First-principles data

We ran r2SCAN+rVV10 on Ag16Sn7TaTe8S16 (P1) and found that its largest local moment is 0.30 μ_B, its magnetic polarization J is 0.00 T and its energy of the lowest non-ferromagnetic order relative to the ferromagnetic state is -6 meV per magnetic atom.
When Sr7NiRh8Te8O48 (P1) is calculated with r²SCAN (remark: the magnetic order is undecided), the largest local moment is 1.58 μ_B, the magnetic polarization J is 0.12 T and the energy of the lowest non-ferromagnetic order relative to the ferromagnetic state is 0.0 meV per magnetic atom.
We ran r2SCAN+U+rVV10 on VMoO2 (Pc) and found that its largest local moment is 2.00 μ_B, its magnetic polarization J is 0.00 T and its energy of the lowest non-ferromagnetic order relative to the ferromagnetic state is -344 meV per magnetic atom.
We ran r²SCAN on YFe2Co2B (Cmmm) and found that its largest local moment is 2.45 μ_B, its magnetic polarization J is 0.00 T, its unsigned degree of spin polarisation at EF is 0.00 % and its energy of the lowest non-ferromagnetic order relative to the ferromagnetic state is -8 meV per magnetic atom. In the lab, YFe2Co2B (P6/mmm) shows an ordered moment of 2 μB (for Fe, 300 K, 2c site, neutron diffraction) and a saturation moment per atom of 0.917 μB.
When MnIr4Ga3 (Pmmm) is calculated with r²SCAN, the largest local moment is 3.90 μ_B, the magnetic polarization J is 0.00 T, the unsigned degree of spin polarisation at EF is 0.00 % and the energy of the lowest non-ferromagnetic order relative to the ferromagnetic state is -22 meV per magnetic atom.
When palladium metaarsenate (P-31m) is calculated with r²SCAN, the largest local moment is 1.36 μ_B, the magnetic polarization J is 0.00 T and the energy of the lowest non-ferromagnetic order relative to the ferromagnetic state is -49 meV per magnetic atom. Measurements on it find an ordered moment of 1.92 μB (for Pd, 5 K, neutron powder diffraction).
We ran r²SCAN on K4U3O10 (I4/mmm) and found that its largest local moment is 0.92 μ_B, its magnetic polarization J is 0.00 T and its energy of the lowest non-ferromagnetic order relative to the ferromagnetic state is -7 meV per magnetic atom.
We ran r²SCAN on Cu24RhTi3Mo4Se32 (I-42m) (remark: the magnetic order is undecided) and found that its largest local moment is 0.25 μ_B, its magnetic polarization J is 0.01 T, its unsigned degree of spin polarisation at EF is 85 % and its energy of the lowest non-ferromagnetic order relative to the ferromagnetic state is 1 meV per magnetic atom.
We ran r2SCAN0 on Ba24Sr11AlO36 (Pm) (remark: the magnetic order is undecided) and found that its largest local moment is 0.05 μ_B and its magnetic polarization J is 0.01 T.
We ran HSE06 on Cd15NiO16 (Im-3m) (remark: the magnetic order is undecided) and found that its largest local moment is 1.74 μ_B, its magnetic polarization J is 0.06 T and its energy of the lowest non-ferromagnetic order relative to the ferromagnetic state is 0.0 meV per magnetic atom.
When In2Cr3O8 (C2/m) is calculated with r²SCAN (remark: the magnetic order is undecided), the largest local moment is 2.34 μ_B, the magnetic polarization J is 0.00 T and the energy of the lowest non-ferromagnetic order relative to the ferromagnetic state is -11 meV per magnetic atom.
When Pb4Sn11WTe16 (I4/mmm) is calculated with r2SCAN+rVV10 (remark: the magnetic order is undecided), the largest local moment is 2.25 μ_B, the magnetic polarization J is 0.04 T, the unsigned degree of spin polarisation at EF is 78 % and the energy of the lowest non-ferromagnetic order relative to the ferromagnetic state is 3 meV per magnetic atom.
We ran r²SCAN on Sr2La2CoFeO8 (Cmmm) and found that its largest local moment is 3.72 μ_B, its magnetic polarization J is 0.00 T and its energy of the lowest non-ferromagnetic order relative to the ferromagnetic state is -24 meV per magnetic atom.
When C15 ZrFe2 (Fd-3m) is calculated with r²SCAN, the largest local moment is 2.51 μ_B, the magnetic polarization J is 0.93 T, the unsigned degree of spin polarisation at EF is 11 % and the energy of the lowest non-ferromagnetic order relative to the ferromagnetic state is 151 meV per magnetic atom. In experiments on ZrFe2 (Fd-3m), the ordered moment is 1.56 μB (MgCu2 type, for Fe) and the saturation moment per atom is 1.07 μB (C15).
When ScIr2O6 (P-31m) is calculated with r²SCAN, the largest local moment is 0.62 μ_B, the magnetic polarization J is 0.00 T, the unsigned degree of spin polarisation at EF is 0.00 % and the energy of the lowest non-ferromagnetic order relative to the ferromagnetic state is -15 meV per magnetic atom.
When Cu3Co3Te2O12 (I2_13) is calculated with r2SCAN+U (remark: the magnetic order is undecided), the largest local moment is 2.59 μ_B, the magnetic polarization J is 0.32 T and the energy of the lowest non-ferromagnetic order relative to the ferromagnetic state is -12 meV per magnetic atom.